First-principles data

## Li2TiN2 (space group P-3m1, No. 164), -1.2% uniaxial strain along [1-100]
LDA+U results
atomic volume: 8.4 Å³/atom

## AgHg2GaSe2S2 (space group Fmm2)
TPSSh results
atomic volume: 25.9 Å³/atom

## MnZn3Te4 (space group P-42m, No. 111)
PET-OMat-S+D3(BJ) (machine-learned potential) results
atomic volume: 28.7 Å³/atom

## InGa4As3NSb (space group Cm, No. 8)
GGA-PBEsol results
atomic volume: 21.9 Å³/atom

## MoZnInF6 (space group P312, No. 149)
HSE results
atomic volume: 17.7 Å³/atom

## ZrNi2Si2 (space group I4/mmm, No. 139), +1.2% biaxial strain in the (001) plane
TM results
atomic volume: 13.6 Å³/atom
lab value: unstrained ZrNi2Si2 (I4/mmm): volume = 13.61 Å³/atom (diffraction)

## wurtzite GaP (space group P63mc), +1.5% biaxial strain in the (11-20) plane
PET-OMAD-S (machine-learned potential) results
atomic volume: 20.5 Å³/atom
lab value: unstrained GaP (F-43m): volume = 20.24 Å³/atom (diffraction)

## Sr6AsN (space group C2/m, No. 12), -3% uniaxial strain along [100]
GGA-PBEsol results
atomic volume: 37.9 Å³/atom

## LiO (lithium peroxide) (space group P-6m2, No. 187), at 8 GPa
PET-OMAD-S (machine-learned potential) results
atomic volume: 7.5 Å³/atom
lab value: LiO (P63/mmc) at ambient pressure: volume = 8.37 Å³/atom (diffraction)

## ordered InSe0.25S0.75 (space group Cm, No. 8), +1% biaxial strain in the (100) plane
HSE06+D3(BJ) results
atomic volume: 26.5 Å³/atom

## CrSnO2 (space group P6_3/mmc, No. 194), +1.5% biaxial strain in the (11-20) plane
GGA-PBEsol results
atomic volume: 13.4 Å³/atom

## BaRhIrGa2 (space group I-4m2, No. 119)
SG4 results
atomic volume: 19.7 Å³/atom

## CsLaTeSe (space group R3m, No. 160)
GGA-PBEsol results
atomic volume: 38.2 Å³/atom

## TiHf2NbC2 (space group Pm, No. 6)
HISS results
atomic volume: 14.9 Å³/atom

## TiCu2 (space group P6/mmm, No. 191)
MS1 results
atomic volume: 12.9 Å³/atom

## TiRu2CN2 (space group P-3m1)
PET-OMAD-S (machine-learned potential) results
atomic volume: 9.6 Å³/atom